DFT (PBEsol) predicts that Ge substituting for Si (next to 1 Hf, 2 Si, 4 Ti and 2 Zr) in HfZrTi2Si4 (P-1) (1 in 16) has an energy of substitution of 0.30 eV.
DFT (PBE) predicts that AlNaAsI (110) (Fmmm) (film thickness 14.7 Å) has an electron affinity of 3.67 eV.
revPBE gives delafossite InCuO2 (11-20) (R-3m) (film thickness 9.9 Å) a computed smallest valence-to-conduction band gap at the same k-point of 0.349 eV.
DFT-LDA gives C substituting for B in Mo5B2Si (Fmmm) (1 in 8) a mean density of states in a window of roughly ±0.4 eV centred on EF of 0.610 states/eV per atom.
DFT-LDA predicts that a 2D form of WSSe (P-3m1) (1-layer) has a hole effective mass mh* harmonically averaged over directions of 0.473 m_0.
revPBE+D3(BJ) predicts that AlAuLi2As2 (11-20) (R3m) (film thickness 8.5 Å) has an electron affinity of 3.34 eV.
WC predicts that a 2D form of V2ClF2Br3 (remark: doubtful: the gap is so narrow that the bands may be crossed or inverted) has a computed bandgap energy of 0.02 eV.
PBE+D3(BJ) predicts that ZrSnS4 (P2/m) has a wavenumber of the lowest-lying optical phonon at the Brillouin zone centre (negative if imaginary) of 38.08 cm-1.
r2SCAN+D3(BJ) predicts that MnS2 (P-1) (remark: doubtful) has a hole effective mass mh* harmonically averaged over directions of 1.247 m_0.
HSE06 hybrid DFT predicts that a S substitutional on N (next to 6 Al) in GaAl3N4 (Pm-3m) (on 1 of 16 sublattice sites) (remark: doubtful) has a net spin magnetization integrated over the cell of 0.250 Bohr magnetons and a maximum atom-resolved spin moment of 0.014 Bohr magnetons.
MACE-MPA-0 (machine-learned potential) predicts that CdZnSiGeO6 (R3) has an isotropic shear modulus μ (Hill approximation) of 100.4 GPa, a Young's modulus (Voigt–Reuss–Hill average) of 255.4 GPa, an elastic modulus C11 of 389.4 GPa, an elastic modulus C12 of 156.8 GPa, an elastic modulus C13 of 85.26 GPa and an elastic modulus C33 of 286.8 GPa.
PET-OMat-S (machine-learned potential) predicts that Sr4Al3GaSi4H4 (P3m1) has an isotropic shear modulus μ (Hill approximation) of 41.96 GPa, a Young's modulus (Voigt–Reuss–Hill average) of 98.79 GPa, an elastic modulus C11 of 136.8 GPa, an elastic modulus C12 of 34.05 GPa, an elastic modulus C13 of 23.63 GPa and an elastic modulus C33 of 60.73 GPa.
DFT (PBE) predicts that ReLiSrBaO6 (F-43m) has a lattice constant a of 8.075 angstrom.
SevenNet-0 (machine-learned potential) gives a 2D form of SnZrHf2Se8 a mixing enthalpy ΔH_mix with respect to HfZrSe4 and HfSnSe4 in the same 2D structure of -2.387 meV/atom.
DFT (PBE) gives a Sc substitutional on Ta in NbTaC2 (P3m1) (on 1 of 9 sublattice sites) a mean density of states in a window of roughly ±0.4 eV centred on EF of 0.713 states/eV per atom.
LAK predicts that Sc4AlN5 (Immm) (remark: doubtful: it includes the strain energy of another functional's geometry) has a ΔEf of -1.87 eV/atom.
PBE+D3(BJ) predicts that a 2D form of PtSnSSe3 (Pm) (1-layer) has a cleavage energy of 0.49 J/m2.
DFT (PBE) predicts that Mg2C2O3S3 (C2) has a lattice constant a of 8.144 angstrom, a b of 7.821 angstrom and a lattice parameter c of 5.865 angstrom.
DFT (PBE) gives ZnCuS4 (001) (P2_1/c) (film thickness 5.9 Å) a mean nearest-neighbour (NN) spacing of 2.184 angstrom, a slab thickness d between the centres of the outermost atoms of 4.283 angstrom and a shortest interatomic contact of 2.071 angstrom.
r2SCAN meta-GGA predicts that CdSb (Pbca) has a cell volume per atom of 29.5 A^3/atom. Measurements on CdSb (Pbca) find a volume of 28.46 Å³/atom (diffraction).
DFT (PBE) gives Ga4PtRhLi2 (R-3m) (+2% biaxial epitaxial strain on (0001), i.e. {111} referred to the cubic parent cell) a mean density of states in a window of roughly ±0.4 eV centred on EF of 0.332 states/eV per atom.
DFT (PBEsol) gives the (11-20) surface of SrLi4CTe (R3m) (4.3 Å film) (remark: doubtful: the cells may differ in a second way, such as a distortion that only some of them made, so their differences needn't come from the stated change) a computed smallest valence-to-conduction band gap at the same k-point of 0.438 eV.
HSE06@PBE predicts that BiSbSe2Te (P2/m) has a computed bandgap energy of 0.69 eV. Experiment gives BiSbSe2Te (alloy, R-3m) a band gap of 0.26 eV (5 K, onset of infrared transmittance).
DFT (PBE) gives Pb2SSe (11-20) (R-3m) (film thickness 4.3 Å) a computed smallest valence-to-conduction band gap at the same k-point of 1.853 eV. Measurements on bulk PbS0.5Se0.5 (alloy, Fm-3m) find a band gap of 0.33 eV (300 K).